Calculated properties

crystal; space group; case; lab value; theory; remark; result
CdSnPAs; I212121; +1% biaxial strain in the (100) plane; -; r2SCAN; -; calculated band gap 0.32 eV
Pb3Sn2Se2Te3; R3m; -; -; r2SCAN; without LO-TO splitting; highest zone-center phonon 141 cm-1
Al4NP2Bi; Pmm2; cell parameters taken from Ga4NP2Bi; -; N12; -; density of states within about 0.2 eV of the Fermi level 0.323 states/eV per atom
Sr2CaBN3; P4/mmm; -; -; r2SCAN; -; formation energy -1.15 eV/atom
SrPdZnGa2; I-4m2; -; -; GAM; -; formation energy -0.28 eV/atom
In2BAl2N5; R3m; -; -; PBEsol; -; hole mass (harmonic mean over directions) 0.515 m_e
SrCaCuGa; Amm2; -; -; r2SCAN; -; formation energy -0.26 eV/atom
NaLa2TaS6; P2_1/c; -; -; r2SCAN; -; formation energy -1.91 eV/atom
InGa5As6; P31m; uniaxial strain ε = -3% along [11-20]; -; HSE06; -; volume 23.4 Å³/atom
double perovskite Cs2NaYI6; Fm-3m; -; Cs2NaYI6 (P21/c): optical gap = 3.65 eV (powder, diffuse reflectance); HSE12; -; calculated smallest direct gap 4.563 eV
BaPt3Ga2; P6/mmm; -; -; PET-OMat-S (machine-learned potential); -; bulk modulus 110 GPa
KAgH2F4; I422; -; -; HSE06+BSE; -; "binding energy of the lowest direct exciton 2.266 eV; refractive index at 589 nm with excitons 1.572"
C2ClNO; P-1; at 1.5 GPa; -; r2SCAN+D3(BJ); -; lowest optical phonon at the zone centre (negative if imaginary) 77.79 cm⁻¹
NaCl-type strontium monoxide; -; -; Poisson's ratio = 0.212 (rock salt, single crystal, 300 K, Hill average from single-crystal constants, ultrasonic pulse), longitudinal speed of sound = 5.761 km/s (240 K, Hill average of single-crystal elastic constants), transverse speed of sound = 3.423 km/s (rock salt, single crystal, 298 K, Hill average from single-crystal constants, ultrasonic pulse), Debye temperature = 438.5 K (rock salt, 296 K, from elastic constants, Hill average of single-crystal elastic constants, ultrasonic pulse); PBEsol; -; "Poisson's ratio (Hill average) 0.238; longitudinal speed of sound in a polycrystal 5.834 km/s; transverse speed of sound in a polycrystal 3.420 km/s; elastic Debye temperature 439.7 K"
Sr2ZnCd3Sn2Si2; C2; -; -; HISS; -; density of states within about 0.2 eV of the Fermi level 0.176 states/eV per atom
RbNaCu2Se2; P-3m1; -; -; WC; doubtful: the gap is so narrow that the bands may be inverted; hole mass (harmonic mean over directions) 0.107 m_e